{"formula": "ZnCdGaAl3O8", "sg": "R3m", "case": "-0.75% biaxial strain in the (0001) plane", "xc": "DFT-PBEsol", "average volume per atom [A^3/atom]": 10.1}
{"formula": "Pt3CuAl4", "sg": "R3", "xc": "PET-OMat-S (machine-learned potential)", "average volume per atom [A^3/atom]": 14.6}
{"formula": "tetragonal Sr3HfTi2O9", "sg": "P4/mmm", "xc": "SevenNet-l3i5 (machine-learned potential)", "average volume per atom [A^3/atom]": 13.0}
{"formula": "hexagonal Zr3Al3C5", "sg": "P6_3/mmc", "xc": "PET-MAD-S 1.6 (machine-learned potential)", "average volume per atom [A^3/atom]": 12.2}
{"formula": "tetragonal ordered Sr0.5Ca0.5TiO3", "sg": "I-42m", "case": "-3% biaxial strain in the (001) plane", "xc": "PET-OMat-S (machine-learned potential)", "average volume per atom [A^3/atom]": 11.4}
{"formula": "monoclinic AuZnP3", "sg": "C2/m", "case": "+1.5% uniaxial strain along [100]", "xc": "DFT-PBEsol", "average volume per atom [A^3/atom]": 18.1}
{"formula": "rhombohedral HfNbSe4", "sg": "R-3m", "case": "at 6 GPa", "xc": "rev-vdW-DF2", "average volume per atom [A^3/atom]": 19.4}
{"formula": "tetragonal CuSn2ZnO4", "sg": "P4mm", "case": "at 2 GPa", "xc": "rVV10", "average volume per atom [A^3/atom]": 14.6}
{"formula": "orthorhombic Si7Ge3Sn4", "sg": "Imm2", "case": "+1.5% uniaxial strain along [010]", "xc": "DFT-r2SCAN", "average volume per atom [A^3/atom]": 24.7}
{"formula": "In5GaN6", "sg": "P3m1", "case": "-1.5% biaxial strain in the (0001) plane", "xc": "PET-OMat-S (machine-learned potential)", "average volume per atom [A^3/atom]": 15.1}
{"formula": "hexagonal VC", "sg": "P6_3/mmc", "case": "started as NiAs type", "xc": "PET-MAD-S 1.6 (machine-learned potential)", "average volume per atom [A^3/atom]": 9.1, "lab value": "VC (Fm-3m): volume = 9.14 Å³/atom (diffraction)"}
{"formula": "MnP-type NiSi", "xc": "DFT-PBEsol", "average volume per atom [A^3/atom]": 11.8, "lab value": "volume = 12.15 Å³/atom (diffraction)"}
{"formula": "rutile GeO2", "case": "at 9 GPa", "xc": "PET-MAD-S 1.6 (machine-learned potential)", "average volume per atom [A^3/atom]": 9.0, "lab value": "GeO2 (P42/mnm) at ambient pressure: volume = 9.23 Å³/atom (diffraction)"}
{"formula": "wurtzite AlAs", "xc": "GFN1-xTB (tight binding)", "average volume per atom [A^3/atom]": 21.7, "lab value": "AlAs (F-43m): volume = 22.67 Å³/atom (diffraction)"}
{"formula": "monoclinic AgAuSn6Bi2", "sg": "P2", "xc": "DFT (LDA)", "average volume per atom [A^3/atom]": 25.6}
{"formula": "rhombohedral Y3Pd4", "sg": "R-3", "xc": "DFT-PBEsol", "average volume per atom [A^3/atom]": 19.9}
{"formula": "PbGe3", "sg": "P63mc", "xc": "DFT-PBEsol", "average volume per atom [A^3/atom]": 26.9}
{"formula": "WMo3N4", "sg": "Pmm2", "xc": "PET-MAD-S 1.6 (machine-learned potential)", "average volume per atom [A^3/atom]": 10.1}
{"formula": "rhombohedral IrPt", "sg": "R-3m", "case": "-1.5% biaxial strain in the (10-10) plane", "xc": "MACE-MPA-0 (machine-learned potential)", "average volume per atom [A^3/atom]": 14.7}
{"formula": "PbCdSSe", "sg": "P-6m2", "xc": "PET-OMAD-S+D3(BJ) (machine-learned potential)", "average volume per atom [A^3/atom]": 29.6}
{"formula": "Be4ReGa", "sg": "F-43m", "case": "+1% uniaxial strain along [111]", "xc": "SevenNet-l3i5 (machine-learned potential)", "average volume per atom [A^3/atom]": 10.0}
{"formula": "orthorhombic IrCuAl2", "sg": "Cmme", "case": "+1.2% biaxial strain in the (010) plane", "xc": "DFT-PBEsol", "average volume per atom [A^3/atom]": 13.5}
{"formula": "hexagonal ordered Ge0.5Si0.5C", "sg": "P-6m2", "case": "+0.5% uniaxial strain along [0001]", "xc": "PET-OMAD-S+D3(BJ) (machine-learned potential)", "average volume per atom [A^3/atom]": 14.2}
{"formula": "Pb2FeTaO6", "sg": "Fm-3m", "case": "+3% uniaxial strain along [111]", "xc": "DFT-r2SCAN", "remark": "not the ground state", "average volume per atom [A^3/atom]": 13.0}